| crystal | space group | functional | bulk modulus [GPa] | observed |
|---|---|---|---|---|
| Sc₂ZrAs₂S₂ | Pmmm | SevenNet-l3i5 (machine-learned potential) | 88 | - |
| B2 NiAl | - | DFT (PBE) | 159 | bulk modulus 158 GPa |